{"formula": "TlCoO2", "sg": "P21/m", "xc": "r²SCAN with spin-orbit coupling", "energy gap from the r2SCAN meta-GGA with spin-orbit interaction [eV]": 0.41}
{"formula": "mercury indium selenide", "sg": "I-4, No. 82", "xc": "r²SCAN with spin-orbit coupling", "energy gap from the r2SCAN meta-GGA with spin-orbit interaction [eV]": 0.92, "experimental value": "band gap 1.45 eV"}
{"formula": "CsI3Cl2", "sg": "Amm2, No. 38", "xc": "r²SCAN with spin-orbit coupling", "energy gap from the r2SCAN meta-GGA with spin-orbit interaction [eV]": 1.73}
{"formula": "AgHgTaSe4", "sg": "I-4, No. 82", "xc": "r²SCAN with spin-orbit coupling", "energy gap from the r2SCAN meta-GGA with spin-orbit interaction [eV]": 0.60}
{"formula": "hexagonal lithium zinc antimonide", "sg": "P6_3mc, No. 186", "xc": "r²SCAN with spin-orbit coupling", "energy gap from the r2SCAN meta-GGA with spin-orbit interaction [eV]": 0.51}
{"formula": "Cs2ZrI6", "sg": "Fm-3m", "xc": "r²SCAN with spin-orbit coupling", "energy gap from the r2SCAN meta-GGA with spin-orbit interaction [eV]": 1.84}
{"formula": "KICl2", "sg": "Pbca", "xc": "r²SCAN with spin-orbit coupling", "energy gap from the r2SCAN meta-GGA with spin-orbit interaction [eV]": 2.61}
{"formula": "TlIn3AsP3", "sg": "Pmm2, No. 25", "xc": "r²SCAN with spin-orbit coupling", "energy gap from the r2SCAN meta-GGA with spin-orbit interaction [eV]": 0.23}
{"formula": "PbHgSiS4", "sg": "I-4, No. 82", "xc": "r²SCAN with spin-orbit coupling", "energy gap from the r2SCAN meta-GGA with spin-orbit interaction [eV]": 0.97}
{"formula": "Zn2SeBr2", "sg": "P-4m2, No. 115", "xc": "r²SCAN with spin-orbit coupling", "energy gap from the r2SCAN meta-GGA with spin-orbit interaction [eV]": 2.54}
{"formula": "ordered BiI0.5Br0.5", "sg": "C2/m, No. 12", "xc": "r²SCAN with spin-orbit coupling", "energy gap from the r2SCAN meta-GGA with spin-orbit interaction [eV]": 0.00, "experimental value": "BiI0.5Br0.5 (alloy, C2/m): band gap 0.1 eV (77 K, laser ARPES on cleaved)"}
{"formula": "BiTaBrF7", "sg": "P1, No. 1", "xc": "r²SCAN with spin-orbit coupling", "energy gap from the r2SCAN meta-GGA with spin-orbit interaction [eV]": 3.04}
{"formula": "CsK3HgS2", "sg": "P3m1, No. 156", "xc": "r²SCAN with spin-orbit coupling", "energy gap from the r2SCAN meta-GGA with spin-orbit interaction [eV]": 1.19}
{"formula": "Na2TlAgF6", "sg": "R3, No. 146", "xc": "r²SCAN with spin-orbit coupling", "energy gap from the r2SCAN meta-GGA with spin-orbit interaction [eV]": 1.86}
{"formula": "AgInTe2", "sg": "P-4m2", "xc": "r²SCAN with spin-orbit coupling", "energy gap from the r2SCAN meta-GGA with spin-orbit interaction [eV]": 0.08, "experimental value": "AgInTe2 (I-42d): band gap 0.95 eV (photoconductivity)"}
{"formula": "PbSb2O6", "sg": "P-31m", "xc": "r²SCAN with spin-orbit coupling", "energy gap from the r2SCAN meta-GGA with spin-orbit interaction [eV]": 2.50, "experimental value": "optical gap 3.54 eV (taking the edge as indirect, at an unstated temperature, by diffuse reflectance, on a powder)"}
{"formula": "CaGaSnH", "sg": "P3m1, No. 156", "xc": "r²SCAN with spin-orbit coupling", "energy gap from the r2SCAN meta-GGA with spin-orbit interaction [eV]": 0.34}
{"formula": "Al(SeH)Se", "sg": "Pm, No. 6", "xc": "r²SCAN with spin-orbit coupling", "energy gap from the r2SCAN meta-GGA with spin-orbit interaction [eV]": 3.35}
{"formula": "La4Bi2O6(SO4)Se2", "sg": "Pc", "xc": "r²SCAN with spin-orbit coupling", "energy gap from the r2SCAN meta-GGA with spin-orbit interaction [eV]": 0.61}
{"formula": "CdBeGeSe4", "sg": "I-4", "xc": "r²SCAN with spin-orbit coupling", "energy gap from the r2SCAN meta-GGA with spin-orbit interaction [eV]": 2.08}
{"formula": "Ba2IrH5", "sg": "I4mm, No. 107", "xc": "r²SCAN with spin-orbit coupling", "energy gap from the r2SCAN meta-GGA with spin-orbit interaction [eV]": 0.43}
{"formula": "In2AsSeBr", "sg": "Pmn2_1, No. 31", "xc": "r²SCAN with spin-orbit coupling", "energy gap from the r2SCAN meta-GGA with spin-orbit interaction [eV]": 1.19}
{"formula": "half-Heusler YNiBi", "sg": "F-43m", "xc": "r²SCAN with spin-orbit coupling", "energy gap from the r2SCAN meta-GGA with spin-orbit interaction [eV]": 0.22}
{"formula": "NaNbTe2", "sg": "R3m", "xc": "r²SCAN with spin-orbit coupling", "energy gap from the r2SCAN meta-GGA with spin-orbit interaction [eV]": 0.63}
{"formula": "AgGe2SbTe4", "sg": "R3m, No. 160", "xc": "r²SCAN with spin-orbit coupling", "energy gap from the r2SCAN meta-GGA with spin-orbit interaction [eV]": 0.10}